At the r2SCAN meta-GGA level, tetragonal WMn6Ir6 (space group I4/mmm, No. 139) shows a largest atomic moment of 3.64 μB, a magnetisation of 0.00 T, a size of the spin polarisation at Fermi level of 0.0 % and a lead of parallel spins over the best other order of -308 meV per magnetic atom. According to GGA-PBE, trigonal Rb3GdV2O8 (space group P-3m1, No. 164) has a largest atomic moment of 6.80 μB, a magnetisation of 0.00 T and a lead of parallel spins over the best other order of 0.0 meV per magnetic atom. At the r2SCAN+rVV10 level, trigonal RhRuBr6 (space group P-31m, No. 162) shows a largest atomic moment of 0.74 μB, a magnetisation of 0.00 T and a lead of parallel spins over the best other order of -10.2 meV per magnetic atom. According to r2SCAN meta-GGA, orthorhombic LiNiCrO4 (space group Imma, No. 74) has a largest atomic moment of 1.57 μB, a magnetisation of 0.17 T, a size of the spin polarisation at Fermi level of 100 % and a lead of parallel spins over the best other order of -25.4 meV per magnetic atom. According to GGA-PBEsol, orthorhombic Y3Np2Au2In4 (space group Pbam, No. 55) has a largest atomic moment of 2.18 μB, a magnetisation of 0.00 T, a size of the spin polarisation at Fermi level of 0.0 % and a lead of parallel spins over the best other order of -30 meV per magnetic atom. According to GGA-PBE, orthorhombic ScRhPd8 (space group Amm2, No. 38) has a largest atomic moment of 0.87 μB, a magnetisation of 0.00 T, a size of the spin polarisation at Fermi level of 0.0 % and a lead of parallel spins over the best other order of -4 meV per magnetic atom. According to r2SCAN meta-GGA, Sr2ZrReO6 (space group Pmc21) has a largest atomic moment of 1.21 μB, a magnetisation of 0.00 T and a lead of parallel spins over the best other order of -431.4 meV per magnetic atom. According to r2SCAN+U+rVV10, Rb4Fe3Cl12 (space group R-3m) has a largest atomic moment of 3.98 μB, a magnetisation of 0.00 T and a lead of parallel spins over the best other order of -76 meV per magnetic atom. According to r2SCAN meta-GGA, HfMn6Ir6 (space group Cmmm) has a largest atomic moment of 3.72 μB, a magnetisation of 0.00 T, a size of the spin polarisation at Fermi level of 0.0 % and a lead of parallel spins over the best other order of -417 meV per magnetic atom. At the HSE06 hybrid DFT level, monoclinic CoMn3O4 (space group Pm, No. 6) shows a largest atomic moment of 4.02 μB, a magnetisation of 0.23 T and a lead of parallel spins over the best other order of -145 meV per magnetic atom. According to r2SCAN meta-GGA, CsCoS2 (space group I-42d) has a largest atomic moment of 1.99 μB, a magnetisation of 0.00 T, a size of the spin polarisation at Fermi level of 0.0 % and a lead of parallel spins over the best other order of -153 meV per magnetic atom. In the lab, Co2VGa (Fm-3m) shows a saturation moment per atom of 0.48 μB. At the r2SCAN meta-GGA level, full-Heusler Co2VGa shows a largest atomic moment of 1.12 μB, a magnetisation of 0.50 T, a size of the spin polarisation at Fermi level of 100 % and a lead of parallel spins over the best other order of 102 meV per magnetic atom. According to r2SCAN meta-GGA, orthorhombic Fe3CoBe2 (space group Fmm2, No. 42) has a largest atomic moment of 2.75 μB, a magnetisation of 1.73 T, a size of the spin polarisation at Fermi level of 26 % and a lead of parallel spins over the best other order of 160 meV per magnetic atom. According to r2SCAN+U, bracewellite (CrO(OH)) has a largest atomic moment of 2.45 μB, a magnetisation of 1.07 T and a lead of parallel spins over the best other order of 2 meV per magnetic atom. At the r2SCAN meta-GGA level, monoclinic CsRbAgF6 (space group Cm, No. 8) (remark: the magnetic order is undecided) shows a largest atomic moment of 0.37 μB, a magnetisation of 0.00 T and a lead of parallel spins over the best other order of -1 meV per magnetic atom. According to r2SCAN+rVV10, Tl2NiMn2O6 (space group R-3) (remark: the magnetic order is undecided) has a largest atomic moment of 2.53 μB, a magnetisation of 0.29 T and a lead of parallel spins over the best other order of -28 meV per magnetic atom. At the r2SCAN meta-GGA level, tetragonal Mn4Co4C (space group I4/mmm, No. 139) shows a largest atomic moment of 2.89 μB, a magnetisation of 2.04 T, a size of the spin polarisation at Fermi level of 38 % and a lead of parallel spins over the best other order of 169 meV per magnetic atom. According to HSE06 hybrid DFT, orthorhombic LiMnFeO3 (space group C2221, No. 20) has a largest atomic moment of 3.97 μB, a magnetisation of 0.00 T and a lead of parallel spins over the best other order of -252 meV per magnetic atom. According to r2SCAN+U, orthorhombic RbCoF4 (space group Aem2, No. 39) has a largest atomic moment of 3.08 μB, a magnetisation of 0.00 T and a lead of parallel spins over the best other order of -111.1 meV per magnetic atom. According to r2SCAN+U+rVV10, monoclinic CsWCl6 (space group C2/c, No. 15) (remark: the magnetic order is undecided) has a largest atomic moment of 0.64 μB, a magnetisation of 0.00 T and a lead of parallel spins over the best other order of 0.0 meV per magnetic atom. At the r2SCAN+U level, orthorhombic MnTaF7 (space group Imma, No. 74) shows a largest atomic moment of 4.12 μB, a magnetisation of 0.00 T and a lead of parallel spins over the best other order of -12 meV per magnetic atom. According to r2SCAN meta-GGA, cubic Mn4Ni3CuSb4 (space group P-43m, No. 215) has a largest atomic moment of 3.98 μB, a magnetisation of 0.95 T, a size of the spin polarisation at Fermi level of 73 % and a lead of parallel spins over the best other order of 105 meV per magnetic atom. In the lab, NdCrO4 (I41/amd) shows an ordered moment of 0.66 μB (for Cr, at 2 K, by neutron diffraction, on a powder). At the GGA-PBE level, tetragonal NdCrO4 (space group I41/amd, No. 141) (remark: 4f moments left out) shows a largest atomic moment of 0.74 μB, a magnetisation of 0.13 T, a size of the spin polarisation at Fermi level of 100 % and a lead of parallel spins over the best other order of 6 meV per magnetic atom. In the lab, MnSO4 (orthorhombic, Cmcm) shows an ordered moment of 4.8 μB (for Mn, 4.2 K). At the GGA-PBE level, monoclinic MnSO4 (space group Pc, No. 7) shows a largest atomic moment of 3.98 μB, a magnetisation of 0.00 T and a lead of parallel spins over the best other order of -10 meV per magnetic atom. At the r2SCAN meta-GGA level, tetragonal Mn3Co4Ga (space group P4/mmm, No. 123) shows a largest atomic moment of 3.07 μB, a magnetisation of 1.54 T, a size of the spin polarisation at Fermi level of 79 % and a lead of parallel spins over the best other order of 26 meV per magnetic atom. According to r2SCAN+rVV10, hexagonal Gd2NiSiI (space group P63mc, No. 186) (remark: the magnetic order is undecided) has a largest atomic moment of 7.17 μB, a magnetisation of 1.48 T, a size of the spin polarisation at Fermi level of 48 % and a lead of parallel spins over the best other order of 3 meV per magnetic atom. At the r2SCAN meta-GGA level, hexagonal PaRu3B2 (space group P6/mmm, No. 191) (remark: the magnetic order is undecided) shows a largest atomic moment of 0.48 μB, a magnetisation of 0.09 T, a size of the spin polarisation at Fermi level of 33 % and a lead of parallel spins over the best other order of 1.2 meV per magnetic atom. In experiments on Cu0.5Fe2.5O4 (alloy, Fd-3m), the saturation moment per atom is 0.7 μB (saturation magnetization at 10 K). At the r2SCAN meta-GGA level, CuFe5O8 (space group F-43m) shows a largest atomic moment of 3.81 μB, a magnetisation of 1.18 T, a size of the spin polarisation at Fermi level of 100 % and a lead of parallel spins over the best other order of -154.6 meV per magnetic atom. According to r2SCAN+U, cubic Ra2MnCl6 (space group Fm-3m, No. 225) has a largest atomic moment of 4.43 μB, a magnetisation of 0.00 T and a lead of parallel spins over the best other order of -2 meV per magnetic atom. At the r2SCAN meta-GGA level, monoclinic double perovskite La2MnFeO6 shows a largest atomic moment of 3.77 μB, a magnetisation of 0.00 T and a lead of parallel spins over the best other order of -54 meV per magnetic atom. According to r2SCAN meta-GGA, tetragonal V4O5 (space group I4/m, No. 87) has a largest atomic moment of 1.69 μB, a magnetisation of 0.00 T and a lead of parallel spins over the best other order of -282 meV per magnetic atom. According to r2SCAN meta-GGA, monoclinic Fe2NiSi2 (space group C2/m, No. 12) has a largest atomic moment of 2.85 μB, a magnetisation of 0.00 T, a size of the spin polarisation at Fermi level of 0.0 % and a lead of parallel spins over the best other order of -26 meV per magnetic atom.